Calculated properties

* BaNiF6 (barium hexafluoronickelate(IV)) in R-3, rhombohedral: PBEsol+U calculated lowest direct bandgap 2.247 eV
* AcKSe2 in R-3m, rhombohedral, -3% equibiaxial strain in (0001): PET-MAD-S 1.6 (machine-learned potential) strain energy 14.91 meV atom⁻¹, average in-plane stress (σ_xx + σ_yy)/2 (tensile > 0) -2.349 GPa
* ScGa2AlN4 in P-4m2, tetragonal, -2% equibiaxial strain in (110): MACE-MPA-0 (machine-learned potential) strain energy 6.106 meV atom⁻¹, average in-plane stress (σ_xx + σ_yy)/2 (tensile > 0) -4.206 GPa
* AgLuZn in P-62m, hexagonal: SevenNet-l3i5 (machine-learned potential) (remark: doubtful: it relaxed to a cell whose proportions differ from the given one's by over 8%) bulk modulus K 77 GPa
* PtAu2Cu in Cmmm, orthorhombic: LDA ΔE_f -0.02 eV per atom
* ScTaO2 in R3m, rhombohedral: GGA-PBEsol calculated bandgap 0.00 eV
* Al3P2As in P3m1, trigonal, uniaxially strained by +0.75% along [1-100]: r²SCAN atomic volume 21.3 A^3/atom
* Ti2Sn3S7Se3 in P3m1: HSE06+D3(BJ) calculated lowest direct bandgap 0.889 eV
* B5N2P2As in R3m: MACE-MPA-0 (machine-learned potential) VRH shear modulus G 77.92 GPa, E_VRH 209.5 GPa, elastic tensor component C11 298.0 GPa, elastic tensor component C12 223.8 GPa, elastic tensor component C13 123.0 GPa, elastic tensor component C33 495.1 GPa
* Ru3Cu in Pmmm: r²SCAN theoretical density 11.62 g/cc, ⟨d_NN⟩ 2.555 Å, cell length a 2.678 Å, unit-cell parameter b 3.767 Å, cell length c 5.196 Å, mean distance between the ruthenium site and the 12 closest atoms 2.651 Å
* α-PbO in P4/nmm, +1.5% biaxial strain in the (110) plane: mTASK calculated lowest direct bandgap 3.494 eV [measured: unstrained PbO (P4/nmm): smallest direct gap 2.84 eV (300 K, optical absorption)]
* TaV3O10 in P1, triclinic: GGA-PBEsol ΔE_f -2.44 eV per atom
* MgTa2C in R3m: GGA-PBEsol atomic volume 15.4 A^3/atom
* CuAu-type InGaP2, uniaxially strained by -0.5% along [001]: r²SCAN strain energy 0.151 meV atom⁻¹, uniaxial stress (tension positive) -0.395 GPa
* Ti2Nb5 in R-3m: GGA-PBEsol bulk modulus K 162 GPa
* cubic Mn2FeGa, -3% equibiaxial strain in (001): HSE (remark: doubtful) atomic volume 15.7 A^3/atom
* K4Pd2TeSe3 in Cm, monoclinic: GGA-PBEsol bulk modulus K 28 GPa
* SrSbBiO6 in P312: r²SCAN atomic volume 15.3 A^3/atom
* La2YCd in P4/mmm, tetragonal: PET-OMAD-S (machine-learned potential) atomic volume 29.2 A^3/atom
* KBrI2 in P6_3/mmc, hexagonal: GGA-PBEsol atomic volume 56.8 A^3/atom
* Rb2ZnGeSe4 in I-42m, tetragonal: HSE wavenumber of the lowest-lying optical phonon at the Brillouin zone centre (negative if imaginary) 45.93 1/cm
* In5N4P in R3m, rhombohedral, uniaxially strained by -0.75% along [0001]: r2SCAN+D4 DOS within ~0.2 eV of E_F 0.064 states/eV per atom, strain energy 0.582 meV atom⁻¹, uniaxial stress (tension positive) -1.361 GPa
* Pb7Se4Te3 in R3m: GGA-PBEsol ΔE_f -0.46 eV per atom
* In5PAs3Sb in R3m: GGA-PBEsol bulk modulus K 54 GPa